Simulation summary

Ga₂Al₄O₉ (P-3c1, No. 165) by DFT (r2SCAN) -> total magnetic moment per atom 0.00 μB per atom
AgCuIn₂Sn₂S₈ (Imm2, No. 44) by HSE06 with spin-orbit coupling -> computed band gap 1.38 eV
FeNi₄ (P4/mmm, No. 123) by DFT (r2SCAN) -> largest atom-resolved magnetic moment 3.19 μ_B, saturation magnetic polarisation J_s 1.30 T, magnitude of the spin polarisation P at the Fermi energy 60 %, energy by which FM order is favored over the best competing order 14 meV per magnetic atom; vs experiment: Ni0.8Fe0.2 (alloy, Fm-3m): saturation magnetisation = 1 T (Brillouin light scattering)
CsCrV2O7 (P2/c) by hybrid DFT (HSE06) -> computed minimum direct band gap 3.21 eV
B2 MnNi (Pm-3m, No. 221) by DFT (r2SCAN) -> atomic volume 12.5 A^3/atom; vs experiment: volume = 13.23 Å³/atom (diffraction)
Cu6I5Br (P3m1) by r²SCAN+rVV10 -> atomic volume 25.4 A^3/atom
ordered GeTe₀.₇₅S₀.₂₅ (P2/c, No. 13) by r²SCAN+rVV10 -> atomic volume 25.7 A^3/atom
thortveitite-type indium pyrosilicate by the RPA on the volume (on r²SCAN's orbitals) -> RPA equilibrium volume 11.98 A^3/atom; vs experiment: volume = 11.89 Å³/atom (300 K, diffraction)